Q: What does r²SCAN give for a 2D form of O1 Sn1 (remark: doubtful: it includes the strain energy of another functional's geometry)?
A: The energy of formation is -1.29 eV/atom.

Q: What does HSE06 give for orthorhombic Al1 In2 N4 Y1 in Pmm2?
A: The theoretical smallest direct gap is 1.437 eV.

Task: estimate the LDA result for trigonal Hg1 Mn3 S4 in P-3m1 (at 1.5 GPa).
Answer: theoretical band gap 0.00 eV

Task: estimate the PBE result for cubic B6 Gd1 in Pm-3m.
Answer: net moment 0.97 μB/atom

Q: What does PBE+D3(BJ) give for Sn2CO2 in I-4m2 (remark: without LO-TO splitting)?
A: The top optical phonon is 630 cm-1.

Task: estimate the LDA result for orthorhombic Ba1 O6 Sn1 Sr1 Zr1 in Pmmm.
Answer: energy of formation -3.16 eV/atom

Task: estimate the RPBE result for orthorhombic Mo2 Si4 Ti1 Zr1 in Pmm2.
Answer: density of states within about 0.2 eV of the Fermi level 0.633 states/eV per atom

In experiments on Fe3Pd (Pm-3m), the volume is 13.91 Å³/atom (diffraction).
Task: estimate the PBEsol result for L12 Fe3Pd in Pm-3m.
Answer: volume 12.4 Å³/atom

Task: estimate the optB88-vdW result for tetragonal Mg1 S2 Sn1 in P4/nmm (at 2 GPa).
Answer: theoretical band gap 0.59 eV

Task: estimate the HSE06@PBE result for rhombohedral Al2 Ca1 Hf1 O6 in R32.
Answer: theoretical band gap 5.75 eV

Task: estimate the rev-vdW-DF2 result for Na3HF2 in C2/m (+1.6% uniaxial strain along [100]).
Answer: theoretical band gap 4.16 eV

Task: estimate the PBE result for orthorhombic Bi2 O13 Pb4 Sn2 in Imm2.
Answer: mean electron mass 0.41 m_e

Task: estimate the PBEsol result for orthorhombic Co1 Ni1 Si2 in Pmn21.
Answer: lattice constant a 3.139 Å, lattice constant b 5.165 Å, lattice constant c 5.718 Å, density 6.226 g/cm³, mean distance to the nearest neighbour 2.255 Å and shortest distance from Si to its first shell of neighbours 2.241 Å

Q: What does CHGNet 0.3.0 (machine-learned potential) give for BaCaNb2O6 in P4/mmm (at 10 GPa)?
A: The volume is 13.1 Å³/atom.

Experimentally, ZrC (Fm-3m) has a volume of 12.98 Å³/atom (298 K, diffraction).
Task: estimate the revPBE result for cubic ZrC.
Answer: volume 13.2 Å³/atom

In experiments on unstrained BaTiO3 (phase not stated), the band gap is 3.41 eV (polycrystal, thermal gap extrapolated to 0 K from high-temperature redox enthalpies, high-temperature equilibrium conductivity).
Q: What does AM05 give for orthorhombic BaTiO3 (+3% uniaxial strain along [010])?
A: The theoretical band gap is 2.39 eV.

Q: What does PBEsol give for cubic Al1 As1 Nb6 in Pm-3?
A: The density of states within about 0.2 eV of the Fermi level is 1.225 states/eV per atom.

Q: What does r2SCAN+rVV10 give for tetragonal Fe1 Hf1 Ta2 in P4/mmm?
A: The net moment is 0.21 μB/atom.

Task: estimate the MACE-MPA-0 (machine-learned potential) result for wurtzite AlP in P63mc.
Answer: volume 20.8 Å³/atom

Experimentally, Ba2 Pb1 (Pnma) has a formation enthalpy of -201 kJ/mol.
Q: What does PET-OMAD-S (machine-learned potential) give for orthorhombic Ba2 Pb1 in Pnma?
A: The energy of formation is -0.58 eV/atom.

Task: estimate the PBE result for a 2D form of Cu1 O2 Sn1 (+2% uniaxial strain along a shortest lattice vector) (remark: doubtful).
Answer: density of states within about 0.2 eV of the Fermi level 0.233 states/eV per atom

Q: What does PBE give for orthorhombic N2 Nb1 V1 in Pmm2 (-0.8% biaxial strain in the (001) plane)?
A: The lattice constant a is 2.754 Å, the lattice constant b is 2.845 Å, the lattice constant c is 4.961 Å, the density is 7.344 g/cm³, the mean distance to the nearest neighbour is 2.127 Å and the shortest distance from N to its first shell of neighbours is 2.104 Å.

Task: estimate the rev-vdW-DF2 result for orthorhombic Al1 B1 N2 in Amm2.
Answer: volume 10.6 Å³/atom

Q: What does PBE give for rhombohedral C3 Co6 Mn11 Y2 in R-3m?
A: The net moment is 0.60 μB/atom.